How well do first-principles methods describe monoclinic FePO4·2H2O?

Volume. Calculations give 9.48 Å³/atom with r2SCAN+U. In the lab it is 9.51 Å³/atom (diffraction).

Density. Calculations give 2.73 g/cm³ with r2SCAN+U. In the lab it is 2.74 g/cm³ (phosphosiderite) and 2.76 g/cm³ (metastrengite, specific gravity of mineral).